Computed values

rutile TiO2 / HSE06 hybrid DFT (remark: without LO-TO splitting) / top zone-centre optical mode 829 cm⁻¹; vs experimental value: highest zone-centre phonon = 828 cm⁻¹ (300 K, polarised Raman)
Ca3SeC3 (Cmmm), +1% uniaxial strain along [010] / r2SCAN meta-GGA (remark: without LO-TO splitting) / top zone-centre optical mode 1665 cm⁻¹
BSF (Amm2, orthorhombic) / PET-MAD-S 1.6+D3(BJ) (machine-learned potential) (remark: without LO-TO splitting) / top zone-centre optical mode 1337 cm⁻¹
CsCl-type KH, +2.4% equibiaxial strain in (001) / r²SCAN+D4 (remark: without LO-TO splitting) / top zone-centre optical mode 410 cm⁻¹
In2S2Te (I41md) / DFT (PBEsol) (remark: without LO-TO splitting) / top zone-centre optical mode 335 cm⁻¹
antiperovskite Ca3SnO, +1.5% equibiaxial strain in (110) / DFT-LDA (remark: without LO-TO splitting) / top zone-centre optical mode 318 cm⁻¹
CdTiSeO6 (P312, trigonal) / HSE06 hybrid DFT (remark: without LO-TO splitting) / top zone-centre optical mode 725 cm⁻¹
Sr2IrGaN (P4/mmm, tetragonal) / SevenNet-l3i5 (machine-learned potential) (remark: without LO-TO splitting) / top zone-centre optical mode 639 cm⁻¹
SrBiAsO6 (P312, trigonal), +1.2% equibiaxial strain in (0001) / DFT (PBEsol) (remark: without LO-TO splitting) / top zone-centre optical mode 632 cm⁻¹
BaCu2Al (R-3m), +2.25% uniaxial strain along [0001] / DFT-LDA (remark: without LO-TO splitting) / top zone-centre optical mode 340 cm⁻¹
BaSr2CaSe4 (P2/m, monoclinic), uniaxial strain ∥ [100]: -3% / PET-OMAD-S+D3(BJ) (machine-learned potential) (remark: without LO-TO splitting) / top zone-centre optical mode 194 cm⁻¹
BeTe (F-43m, cubic), applied [110]–[001] shear of +0.75% / GFN1-xTB (tight binding) (remark: without LO-TO splitting) / top zone-centre optical mode 631 cm⁻¹; vs experimental value: BeTe (F-43m): highest zone-centre phonon = 461 cm⁻¹ (film, Raman scattering)
ordered In0.8Al0.2N (Imm2, orthorhombic), uniaxial strain ∥ [010]: -1.2% / GFN1-xTB (tight binding) (remark: without LO-TO splitting) / top zone-centre optical mode 485 cm⁻¹
TiMo5IrAg (Pmm2, orthorhombic) / DFT (PBEsol) (remark: without LO-TO splitting) / top zone-centre optical mode 322 cm⁻¹
AgCu2Cl4 (I-4, tetragonal) / DFT (PBEsol) (remark: without LO-TO splitting) / top zone-centre optical mode 279 cm⁻¹
La2AsTe (P4/mmm, tetragonal), fixed La2AsSe cell / SevenNet-0 (machine-learned potential) (remark: without LO-TO splitting) / top zone-centre optical mode 171 cm⁻¹